Calculated properties

| Compound | Symmetry | Case | Functional | Remark | Result | experiment |
|---|---|---|---|---|---|---|
| trizinc divanadate | Cmce | - | DD-RSH-CAM | - | theoretical widest gap near the Fermi level 5.871 eV; theoretical gap between filled and empty levels 5.871 eV | band gap 2.96 eV (powder, UV-vis absorption edge with integrating sphere) |
| kesterite-type MgCu2SnSe4 | - | - | CAM-B3LYP+SOC | doubtful | theoretical widest gap near the Fermi level 3.630 eV | - |
| GeSe2 | I-42d | Nb substituting for Ge, 1 in 10 | sX-LDA | - | theoretical widest gap near the Fermi level 1.217 eV; theoretical gap between filled and empty levels 1.217 eV; net spin moment of the cell 1 μB; largest spin moment on one atom 0.795 μB | undoped GeSe2 (amorphous): optical gap 2.2 eV (optical absorption) |
| In2GaN3 | R3 | - | r²SCAN-L | - | theoretical widest gap near the Fermi level 0.265 eV; theoretical gap between filled and empty levels 0.265 eV | - |
| H6CoN2Cl2 | Imma | neutral N on the Cl site (N_Cl), 44-atom cell | r2SCAN | doubtful | theoretical widest gap near the Fermi level 0.336 eV | - |
| tetradymite Bi2Te2S | - | I-on-Te substitution (I_Te), 1 in 14 | HSE06+D3(BJ) | - | theoretical widest gap near the Fermi level 0.439 eV; theoretical gap between filled and empty levels 0.000 eV | undoped Bi2Te2S (R-3m): band gap 0.22 eV (polycrystal, from the Seebeck coefficient against temperature) |
| PbCdSeTe | P1 | neutral Te interstitial, 36-atom cell | HSE06 | - | theoretical widest gap near the Fermi level 0.854 eV; theoretical gap between filled and empty levels 0.854 eV | - |
| c-elemental silicon | - | substitutional Re dopant (Re_Si), 1 in 32 | TPSS | - | theoretical widest gap near the Fermi level 0.554 eV; theoretical gap between filled and empty levels 0.000 eV | undoped Si (adamantine, Fd-3m): band gap 1.12 eV (300 K) |
| hafnium orthosilicate | I4_1/amd | Re-on-Si substitution (Re_Si), 12.5% Re | HSE06 | doubtful: the run may have ended in a false, metastable or unconverged electronic or spin state | theoretical widest gap near the Fermi level 2.616 eV; theoretical gap between filled and empty levels 1.584 eV; net spin moment of the cell 1 μB; largest spin moment on one atom 0.797 μB | undoped HfSiO4 (amorphous): band gap 6.0 eV |
| La2TaNbO8 | P2 | Zr-on-La substitution (Zr_La) (site 1 of 2), 1 in 4 | DD-r²SCANH | - | theoretical widest gap near the Fermi level 3.052 eV; theoretical gap between filled and empty levels 2.234 eV; net spin moment of the cell 1 μB; largest spin moment on one atom 0.752 μB | - |
| InBiTe2 | R3m | Tl-on-In substitution (Tl_In), 1 in 7 | PBE0-1/3+SOC | - | theoretical widest gap near the Fermi level 1.145 eV; theoretical gap between filled and empty levels 1.145 eV | - |
| ordered Mg0.75Hg0.25S | Cmmm | - | DD-r²SCANH | - | theoretical widest gap near the Fermi level 1.534 eV; theoretical gap between filled and empty levels 1.534 eV | - |
| LiNbO3-type zinc metatitanate | - | - | PBE0 | - | theoretical widest gap near the Fermi level 5.232 eV; theoretical gap between filled and empty levels 5.232 eV | ZnTiO3 (R-3): band gap 3.1 eV |
| Ge5Si3 | P-4m2 | - | PBEsol | - | theoretical widest gap near the Fermi level 0.320 eV; theoretical gap between filled and empty levels 0.320 eV | - |
| Cs2Ni3S4 | P6_3/mmc | Br-on-S substitution (Br_S) (site 1 of 2), 1 in 16 | r²SCAN+rVV10 | - | theoretical widest gap near the Fermi level 0.461 eV; theoretical gap between filled and empty levels 0.000 eV | - |
| Al2Te2ClI | Cm | Hg substituting for Al (next to 1 Cl), 1 in 12 | r²SCAN+D3(BJ) | - | theoretical widest gap near the Fermi level 1.782 eV; theoretical gap between filled and empty levels 0.184 eV | - |
| Na2TlAs | P2_1/m | - | HSE06 | - | theoretical widest gap near the Fermi level 0.651 eV; theoretical gap between filled and empty levels 0.651 eV | - |
| orthorhombic indium(II) sulfide | - | Cr-on-In substitution (Cr_In), 1 in 16 | DD-RSH-CAM | doubtful | theoretical widest gap near the Fermi level 1.149 eV; theoretical gap between filled and empty levels 1.149 eV | undoped InS (orthorhombic, Pnnm): band gap 2.11 eV (single crystal, 10 K, optical absorption) |
| CaZnSi2N4 | I-4 | - | HSE06 | - | theoretical widest gap near the Fermi level 4.153 eV; theoretical gap between filled and empty levels 4.153 eV | - |
| K4AuCl3 | Pm-3m | Te-on-Cl substitution (Te_Cl), 1 in 12 | LDA | - | theoretical widest gap near the Fermi level 2.774 eV; theoretical gap between filled and empty levels 0.000 eV | - |
| CdIn2O4 | I41/amd | - | TASK | - | theoretical widest gap near the Fermi level 2.578 eV; theoretical gap between filled and empty levels 2.578 eV | - |
| magnesium germanium nitride | I-42d | S-on-N substitution (S_N), 1 in 20 | HSE06 | - | theoretical widest gap near the Fermi level 3.569 eV; theoretical gap between filled and empty levels 0.000 eV | MgGeN2 (Pna21): band gap 4.28 eV (film, optical transmittance) |
| ordered Ga0.75Al0.25N | P3m1 | C-on-N substitution (C_N) (site 8 of 8), 12.5% C | PBEsol | - | theoretical widest gap near the Fermi level 1.017 eV; theoretical gap between filled and empty levels 0.000 eV | Ga0.75Al0.25N (alloy): optical gap 4.2 eV (film, nanostructure, 10 K, approximate absorption edge, waveguide layer in GaN quantum dot heterostructure, photoluminescence excitation) |
| Cd4Zn2S3Te3 | P1 | - | r²SCAN+rVV10 | - | theoretical widest gap near the Fermi level 0.516 eV; theoretical gap between filled and empty levels 0.516 eV | - |
| lutetium disilicate | P2_1/c | - | HSE06 | - | theoretical widest gap near the Fermi level 6.655 eV; theoretical gap between filled and empty levels 6.655 eV | Lu2Si2O7 (C2/m): optical gap 7.15 eV (10 K, exciton peak in synchrotron VUV luminescence excitation) |
| W2Mo2S5Te3 | Pm | Bi substituting for Te (site 1 of 3), 1 in 6 | r²SCAN+D3(BJ) | - | theoretical widest gap near the Fermi level 0.491 eV; theoretical gap between filled and empty levels 0.000 eV | - |
| BaCu2O2 | I41/amd | H substituting for O, 25% H | PBEsol | - | theoretical widest gap near the Fermi level 1.398 eV; theoretical gap between filled and empty levels 0.000 eV | - |
| Al4B2As3Sb3 | Cm | Bi substituting for Sb (site 2 of 3), 1 in 9 | HSE06 | - | theoretical widest gap near the Fermi level 0.780 eV; theoretical gap between filled and empty levels 0.780 eV | - |
| RbAgSe3 | C2/c | Cl substituting for Se (4-fold site), 1 in 18 | HSE06 | - | theoretical widest gap near the Fermi level 1.263 eV; theoretical gap between filled and empty levels 0.000 eV | - |
| potassium monouranate | I4/mmm | - | HSE06 | - | theoretical widest gap near the Fermi level 3.945 eV; theoretical gap between filled and empty levels 3.945 eV | - |
| CdSnZnO3 | P21/m | neutral Cd-on-Sn antisite, 24-atom cell | HSE06+D3(BJ) | - | theoretical widest gap near the Fermi level 1.602 eV; theoretical gap between filled and empty levels 1.602 eV | - |
| Ba4Ta2O9 | P6_3/m | Ru-on-Ta substitution (Ru_Ta), 1 in 4 | HSE06 | doubtful | theoretical widest gap near the Fermi level 2.879 eV | - |